First-principles data

## HgN3O6Tl (space group R3, #146)
SG4 results
computed minimum direct energy gap: 1.885 eV

## Be2STe (space group I-42d, #122)
HSE results
computed minimum direct energy gap: 2.964 eV
reciprocal of the direction-averaged inverse hole effective mass: 0.542 m_0

## MgPb3SSe2Te (space group C2/m, #12)
HSE results
computed minimum direct energy gap: 1.154 eV

## Ag3InO8P2 (space group C2/m, #12), +1.5% biaxial strain in the (001) plane
HSE results
computed minimum direct energy gap: 3.303 eV
reciprocal of the direction-averaged inverse hole effective mass: 2.237 m_0
strain-induced change in total energy: 1.720 meV per atom
mean in-plane stress σ∥ (positive = tensile): 1.567 GPa

## CsRb3P2I10 (space group Pmm2)
HSE results
computed minimum direct energy gap: 2.708 eV
modulus of rigidity (Hill average): 4.33 GPa
aggregate Young's modulus Y (VRH): 11.01 GPa
Poisson's ratio (Hill): 0.271
vL (polycrystal): 1.907 km s⁻¹
shear sound speed (polycrystalline): 1.068 km s⁻¹

## gallium orthovanadate (space group P2/c, #13)
SCAN+rVV10 results
computed minimum direct energy gap: 1.811 eV

## beta-CCuNS (space group R3m, #160), -2% biaxial strain in the (10-10) plane
GGA-PBEsol results
computed minimum direct energy gap: 2.114 eV
experimental value: CCuNS (rhombohedral beta-CCuNS, R3m): smallest direct gap = 3.84 eV (film, UV-vis absorption)

## Pb5S2Se2Te (space group C2/m, #12), -0.75% uniaxial strain along [010]
HSE results
computed minimum direct energy gap: 0.825 eV
strain-induced change in total energy: 0.689 meV per atom
axial stress under uniaxial loading (tensile positive): -0.968 GPa

## ScAgSe2 (space group P3m1), on the lattice of ScAgS2
HSE results
computed minimum direct energy gap: 2.323 eV
single-crystal elastic constant C11: 125.1 GPa
single-crystal elastic constant C12: 87.01 GPa
single-crystal elastic constant C13: 96.74 GPa
single-crystal elastic constant C33: 162.0 GPa
single-crystal elastic constant C44: -22.39 GPa

## Mg4O5Sr (space group C2/m, #12), +1.5% biaxial strain in the (001) plane
mBJ results
computed minimum direct energy gap: 5.492 eV

## LiNa2SbTe4 (space group I-4, #82)
HSE results
computed minimum direct energy gap: 0.818 eV
reciprocal of the direction-averaged inverse hole effective mass: 0.632 m_0

## Bi2Ge3O9 (space group P6_3/m, #176), +1.5% biaxial strain in the (0001) plane, other dimensions held
M06-SX results
computed minimum direct energy gap: 4.936 eV

## Mg3HgZn4Se8 (space group P3m1), -1% biaxial strain in the (0001) plane
DSH results
computed minimum direct energy gap: 1.954 eV

## Cs2H5In (space group P4/mmm, #123), -1% uniaxial strain along [110]
GGA-PBEsol results
computed minimum direct energy gap: 1.930 eV

## Mg3O4Zn (space group Pmmm, #47), +2% biaxial strain in the (100) plane, other dimensions held
HSE06@PBE results
computed minimum direct energy gap: 5.006 eV

## Cl5Cs2In (space group P4/mmm, #123), +1% uniaxial strain along [100]
DFT-LDA results
computed minimum direct energy gap: 2.989 eV

## Ba4O12TiZr3 (space group P4/mmm, #123)
HSE03 results
computed minimum direct energy gap: 3.124 eV

## MgTe2Zr (space group P6_3/mmc, #194)
GGA-PBEsol results
computed minimum direct energy gap: 0.443 eV

## HgPb3S5Sn (space group R3m, #160)
HSE results
computed minimum direct energy gap: 0.745 eV

## Ba3As2Sb (space group P-62m)
HSE results
computed minimum direct energy gap: 1.082 eV

## C14H4S12 (space group P-1, #2), +2% uniaxial strain along [010]
HSE06+D3 results
computed minimum direct energy gap: 2.158 eV
strain-induced change in total energy: 0.129 meV per atom
axial stress under uniaxial loading (tensile positive): 0.209 GPa

## BrI6Rb (space group R-3m, #166)
GGA-PBEsol results
computed minimum direct energy gap: 0.972 eV

## C14H18Au2Cl4N2 (space group C2/m, #12), -0.75% biaxial strain in the (001) plane
r²SCAN+D4 results
computed minimum direct energy gap: 1.769 eV

## Hf4S5Se5Ti (space group P3m1, #156), +2% biaxial strain in the (0001) plane, other dimensions held
HSE06+D3(BJ) results
computed minimum direct energy gap: 0.943 eV